Computed values

Formula  Symmetry  Case  Theory  Remark  Result  experiment
Si7Ge  Cm  -  LDA  -  calculated widest DOS gap near the Fermi level EF 0.280 eV; calculated highest occupied to lowest unoccupied eigenvalue gap 0.280 eV  -
AlZnScO4  R3m  Li substituting for Zn (Li_Zn), under -3% of biaxial strain in the (0001) plane (on the ordered crystal's own axes), 1 in 4  AM05  doubtful  calculated widest DOS gap near the Fermi level EF 3.943 eV  -
ordered Ga0.75Al0.25As  Amm2  Ge substituting for Al (Ge_Al), 1 in 4  PBE  -  calculated widest DOS gap near the Fermi level EF 0.214 eV; calculated highest occupied to lowest unoccupied eigenvalue gap 0.000 eV  Ga0.75Al0.25As (alloy, F-43m): band gap = 1.81 eV (film, 300 K, direct, reflectivity)
AlGa2InO6  R3  -  PBE+D3(BJ)  -  calculated widest DOS gap near the Fermi level EF 2.892 eV; calculated highest occupied to lowest unoccupied eigenvalue gap 2.892 eV  -
GeSi5  P3m1  -  rSCAN  -  calculated widest DOS gap near the Fermi level EF 0.536 eV; calculated highest occupied to lowest unoccupied eigenvalue gap 0.536 eV  -
Si3H  -  Al substituting for Si (Al_Si) (site 2 of 3) in a sheet, 1 in 24  PBE  doubtful: the moment doesn't fit the electron count, so bands are partly filled on this k-mesh  calculated widest DOS gap near the Fermi level EF 0.585 eV; calculated highest occupied to lowest unoccupied eigenvalue gap 0.000 eV  -
2H-MoSSe  P63mc  Nb substituting for Mo (Nb_Mo), 1 in 8  GFN1-xTB (tight binding)  doubtful: it relaxed to a cell whose proportions differ from the given one's by over 8%  calculated widest DOS gap near the Fermi level EF 0.878 eV; calculated highest occupied to lowest unoccupied eigenvalue gap 0.000 eV  MoSSe (P3m1): optical gap = 1.68 eV (film, 1 layer, photoluminescence)
ordered Ge0.25Si0.75  Pm  -  LDA  -  calculated widest DOS gap near the Fermi level EF 0.401 eV; calculated highest occupied to lowest unoccupied eigenvalue gap 0.401 eV  -